{"compound": "Cs2LiTaO4", "space_group": "No. 29", "method": "HSE06, on the structure from r2SCANh, of the electrons alone, at long wavelengths", "refractive index n (HSE06)": 1.702, "Δn (HSE06)": 0.003}
{"compound": "Zn2PN3", "space_group": "No. 36", "method": "r2SCAN+rVV10", "volume per atom [Å³/atom]": 10.4}
{"compound": "As2S3", "space_group": "P63cm", "system": "temperature: 600, bands: hse06, doping: 21", "method": "Boltzmann transport at a constant relaxation time (r2SCAN's bands fitted to HSE06's, with spin-orbit coupling)", "S (p-type, 10²¹ cm⁻³, 600 K, constant τ) [μV K⁻¹]": 66, "m*_cond (p = 10²¹ cm⁻³, T = 600 K) [m_e]": 1.26, "hole complexity factor at 600 K and p = 10²¹ cm⁻³": 0.8, "maximum p-type power factor at 600 K (τ = 10 fs) [μW/(cm K²)]": 13.8, "peak thermoelectric power factor (PF) for holes along the most favourable axis at 600 K with a constant relaxation time of 10 fs [μW/(cm K²)]": 20.0, "thermoelectric power factor (PF) anisotropy ratio, best/worst axis, with hole doping optimised for the best axis (T = 600 K)": 1.9}
{"compound": "nitryl fluoride", "space_group": "No. 63", "system": "(101) surface", "method": "r2SCAN+rVV10", "γ_surf [J m⁻²]": 0.12}
{"compound": "Ra2HgSn", "space_group": "Fm-3m", "system": "temperature: 300", "method": "r2SCAN", "κL along c at room temperature (r2SCAN-BTE) [W/(m·K)]": 0.43}
{"compound": "K5Fe8S10", "space_group": "No. 87", "method": "r2SCAN", "bulk modulus B [GPa]": 39}
{"compound": "Ra8Hg4Sn3Bi", "space_group": "No. 25", "system": "(001) surface, another cut of the same face", "method": "r2SCAN", "γ_surf [J m⁻²]": 0.28}
{"compound": "GeSiTe3", "space_group": "C2", "system": "temperature: 300", "method": "derived from AMSET without the carriers' screening of phonons (r2SCAN's bands fitted to HSE06's, with spin-orbit coupling), and from the phonons' Boltzmann equation (r2SCAN+rVV10)", "maximum n-type thermoelectric figure of merit at 600 K (κL scaled from 300 K)": 1.21}
{"compound": "SiSeS", "space_group": "No. 88", "system": "temperature: 300", "method": "Boltzmann equation in r2SCAN", "r2SCAN direction-averaged lattice thermal conductivity κL at room temperature [W/(m·K)]": 0.93, "r2SCAN BTE phonon thermal conductivity κph in the direction of poorest heat conduction at room temperature [W/(m·K)]": 0.42, "ratio of largest to smallest principal lattice thermal conductivity at room temperature from the phonon Boltzmann equation at the r²SCAN level": 2.82, "average phonon linewidth-to-frequency ratio at room temperature from the Boltzmann transport equation with r2SCAN [%]": 1.90, "ratio of coherence conductivity κc to total lattice thermal conductivity κL at room temperature (BTE with the r2SCAN functional) [%]": 15.00}
{"compound": "GeSeS", "space_group": "Pmmn", "method": "HSE06 with spin-orbit coupling where it matters, at 300 K", "n-type DOS effective mass md* at the HSE06 level [m_e]": 0.21}
{"compound": "BaSrMg2Zn2P4", "space_group": "No. 11", "method": "r2SCAN+rVV10", "modulus of rigidity [GPa]": 35, "Young's modulus [GPa]": 89}
{"compound": "manganese(II) metavanadate", "space_group": "No. 60", "method": "HSE06, on the structure from r2SCAN+U", "electronic contribution to the dielectric constant": 6.74}
{"compound": "PdV2Se6", "space_group": "No. 12", "system": "(40-1) surface", "method": "r2SCAN+rVV10", "γ_surf [J m⁻²]": 0.30}
{"compound": "Ge4Te3S", "space_group": "No. 160", "system": "temperature: 300, bands: hse06, doping: 19", "method": "Boltzmann transport at a constant relaxation time (r2SCAN's bands fitted to HSE06's, with spin-orbit coupling)", "thermopower at room temperature for 10¹⁹ cm⁻³ hole doping within the constant scattering time approximation [μV K⁻¹]": 195, "hole conductivity effective mass at room temperature and a carrier concentration of 10¹⁹ cm⁻³ [m_e]": 0.21, "Fermi surface complexity factor at a hole concentration of 10¹⁹ cm⁻³ and 300 K": 2.8, "maximum p-type power factor at room temperature (τ = 10 fs) [μW/(cm K²)]": 17.6, "peak thermoelectric power factor (PF) for holes along the most favourable axis at room temperature with a constant relaxation time of 10 fs [μW/(cm K²)]": 22.3, "thermoelectric power factor (PF) anisotropy ratio, best/worst axis, with hole doping optimised for the best axis (T = 300 K)": 2.5}
{"compound": "Tl2Ag4La2ThTe8", "space_group": "No. 12", "system": "temperature: 300", "method": "Boltzmann equation in PET-MAD, on a structure that the potential relaxed and DFT didn't", "direction-averaged lattice thermal conductivity at room temperature from the phonon BTE with a machine-learning interatomic potential [W/(m·K)]": 0.35, "maximum directional lattice thermal conductivity κ_lat at room temperature (BTE with MLIP force constants) [W/(m·K)]": 0.53, "MLIP-BTE phonon thermal conductivity at room temperature, minimised over all directions [W/(m·K)]": 0.19, "MLIP-based Boltzmann-transport lattice thermal conductivity anisotropy (highest/lowest direction) at room temperature": 2.84, "MLIP-BTE average κ_lat at room temperature with no isotope scattering [W/(m·K)]": 0.35, "average fractional linewidth Γ/ω at room temperature from the phonon BTE with an ML potential [%]": 6.03}
{"compound": "Dy6ReO12", "space_group": "No. 14", "method": "PBEsol", "modulus of rigidity [GPa]": 64, "Young's modulus [GPa]": 167}
{"compound": "Sr3Sn2O5S2", "space_group": "No. 139", "method": "r2SCAN+rVV10", "bulk modulus B [GPa]": 100}
{"compound": "BeScAlTiO6", "space_group": "No. 14", "method": "r2SCAN", "bulk modulus B [GPa]": 207}
{"compound": "ScTaO4", "space_group": "Cmmm", "method": "r2SCAN+U", "modulus of rigidity [GPa]": 102, "Young's modulus [GPa]": 263}
{"compound": "Ti3TaFe2NiIrAs4", "space_group": "No. 17", "method": "HSE06", "calculated band gap Eg [eV]": 1.11}
{"compound": "Zr4N4SCl2", "space_group": "No. 166", "method": "r2SCAN+D4", "volume per atom [Å³/atom]": 16.1}
{"compound": "bismuth nickel oxide", "space_group": "No. 62", "method": "r2SCAN", "crystal density [g/cc]": 8.57, "energy above the convex hull of competing phases [meV atom⁻¹]": 29, "E_coh per atom [eV/atom]": 4.24}
{"compound": "Cs2LiCu5Se6", "space_group": "No. 115", "method": "r2SCAN", "polarised reflectance contrast ΔR at 555 nm [points]": 6}
{"compound": "Nb2ON2F", "space_group": "No. 12", "method": "r2SCAN, from the optical spectrum", "conduction-electron plasma energy [eV]": 3.17}
{"compound": "RbSb2", "space_group": "C2/m", "method": "r2SCAN", "crystal density [g/cc]": 4.69, "E_coh per atom [eV/atom]": 2.35}
{"compound": "TaMoB2", "space_group": "No. 38", "system": "spin-orbit: if heavy", "method": "the bands' velocities (r2SCAN, with PBEsol's spin-orbit correction)", "plasma frequency (r2SCAN, with any SOC correction) [eV]": 5.91}
{"compound": "B3O3F3", "space_group": "No. 167", "method": "BSE on r2SCAN", "O K-edge linear dichroism [Mb]": 8.49, "Bethe-Salpeter exciton binding energy Eb of the first O 1s absorption peak [eV]": 3.6}
{"compound": "CaAuO2", "space_group": "Cmce", "method": "r2SCAN with independent particles and HSE06's gap, at 589 nm", "birefringence Δn at 589 nm for a photon energy below the direct gap": 0.985, "index of refraction at λ = 589 nm (if hν is below the direct bandgap)": 2.81}
{"compound": "SrCa3Al3Si5", "space_group": "No. 156", "method": "r2SCAN", "modulus of rigidity [GPa]": 37, "Young's modulus [GPa]": 91}
{"compound": "Sr2Pr2As3Br", "space_group": "No. 166", "method": "r2SCAN+rVV10", "bulk modulus B [GPa]": 49}
{"compound": "RbLaIn4I8", "space_group": "No. 58", "method": "r2SCAN+rVV10", "E_form [eV/atom]": -0.98}
{"compound": "titanium(IV) telluride", "space_group": "No. 160", "measured": "TiTe2 (P-3m1): volume 26.76 Å³/atom (diffraction)", "method": "r2SCAN+rVV10", "volume per atom [Å³/atom]": 28.0}